Computed values

Crystal & Space group & Case & lab value & Functional & Remark & Result \\
\hline
ordered Mg$_{0.5}$Cd$_{0.5}$S & #156 & - & - & PBEsol & without LO-TO splitting & highest phonon wavenumber at q = 0 (without LO–TO splitting) 328 1/cm \\
Cs$_{2}$RbAgF$_{6}$ & #225 & - & - & SevenNet-0 (machine-learned potential) & - & mean atomic volume 22.2 Å³ per atom \\
Ba3Cr2O8 & R-3m & +0.75% biaxial strain in the (10-10) plane & unstrained Ba3Cr2O8 (R-3m): volume = 15.74 Å³/atom (diffraction) & SevenNet-0 (machine-learned potential) & - & mean atomic volume 16.5 Å³ per atom \\
TiMn$_{2}$Ga & #225 & same cell size and shape as TiRu$_{2}$Ga & - & r2SCAN & doubtful & total magnetic moment per atom 1.17 μB/atom \\
MgPb$_{4}$Se$_{5}$ & #166 & - & - & MACE-MPA-0 (machine-learned potential) & - & mean atomic volume 28.3 Å³ per atom \\
Ba$_{5}$P$_{2}$OSe & #123 & - & - & LDA & - & m$_{h}$* (harmonic average over directions) 0.295 mₑ \\
ThBi & #74 & - & - & MACE-MPA-0 (machine-learned potential) & - & shear modulus (VRH average) 15.16 GPa; modulus of elasticity (Hill average) 42.31 GPa; highest zone-center phonon frequency of the computed cell 108.0 1/cm; ν (Hill average) 0.396; aggregate compressional wave velocity V$_{P}$ 2.696 km/s; isotropic aggregate V$_{S}$ 1.119 km/s \\
PbNb2S6 & P-31m & - & - & PBEsol & - & compression modulus 45 GPa \\
ZrTaV4 & Cm & - & - & PBEsol & - & crystallographic density D$_{x}$ 8.635 g/cm^3; average distance from each atom to its closest neighbor 2.627 Å; unit-cell edge length a 10.13 Å; unit-cell edge length b 10.10 Å; unit-cell edge length c 8.725 Å; conventional unit cell angle β 124.9 degrees \\
Bi$_{6}$S$_{2}$Te$_{7}$ & #12 & - & - & rev-vdW-DF2 & - & formation energy -0.25 eV atom⁻¹ \\
RhGa2 & P4/mmm & - & - & r2SCAN & - & mean density of states in a window of roughly ±0.2 eV centred on E$_{F}$ 0.432 states/eV per atom; ⟨v$_{F}$⟩ 7.182 10⁵ m/s \\
ZrTaReMoS$_{8}$ & #25 & - & - & PBEsol+DMFT & - & largest long-lived d-shell local moment in the paramagnetic state 0.145 μB; maximum instantaneous local moment of a d shell 1.752 μB; ratio of the quasiparticle effective mass to the band mass 1.040 \\
Ca3NiMnO6 & R-3c & - & - & PBEsol+DMFT & not the ground state & largest long-lived d-shell local moment in the paramagnetic state 2.931 μB; maximum instantaneous local moment of a d shell 3.127 μB \\
MnP-type PdSi & #62 & uniaxial [010] strain of +2.25% & unstrained PdSi (Pnma): volume = 14.51 Å³/atom (diffraction) & PET-OMat-S (machine-learned potential) & - & mean atomic volume 15.1 Å³ per atom \\
LaYGeN2O2 & P3m1 & - & - & MACE-MPA-0 (machine-learned potential) & doubtful: the cell is unstable against strain in DFT & shear modulus (VRH average) 16.11 GPa; modulus of elasticity (Hill average) 45.98 GPa; elastic stiffness coefficient c$_{11}$ 151.8 GPa; elastic stiffness coefficient c$_{12}$ 74.75 GPa; elastic stiffness coefficient c$_{13}$ 70.63 GPa; elastic stiffness coefficient c$_{33}$ 230.0 GPa \\
Zr$_{4}$CN & #65 & - & - & HSE06 & - & calculated E$_{gap}$ 0.00 eV \\
Ta$_{3}$Mo$_{5}$ & #123 & - & - & WC & - & mean density of states in a window of roughly ±0.2 eV centred on E$_{F}$ 0.493 states/eV per atom \\
Fe2Zn3Ge & P63/mmc & - & - & rev-vdW-DF2 & doubtful: it includes the strain energy of another functional's geometry & formation energy 0.28 eV atom⁻¹ \\
Ag$_{3}$Mn$_{3}$VTe$_{8}$ & #166 & - & - & r2SCAN & - & formation energy -0.33 eV atom⁻¹ \\
CuCl2 & - & sheet, +1.2% uniaxial strain in its plane, at right angles to a shortest lattice vector & - & LDA & - & calculated E$_{gap}$ 0.00 eV \\
Cd5ZnSSe5 & P3m1 & - & - & LDA & - & mean atomic volume 25.5 Å³ per atom \\
Ga6N3As2Sb & Cm & - & - & PET-MAD-S 1.6 (machine-learned potential) & - & compression modulus 95 GPa \\
wurtzite GaAs & #186 & [0001]–[1$\bar{1}$00] shear strain: +3.6% & - & r2SCAN & - & median energy of optical transitions 4.139 eV; energy relative to the unstrained structure 3.484 meV per atom; shearing stress 1.367 GPa \\
Co$_{2}$WSi$_{2}$ & #139 & - & - & RPA@PBEsol & doubtful: it includes the strain energy of another functional's geometry & formation energy -0.02 eV atom⁻¹ \\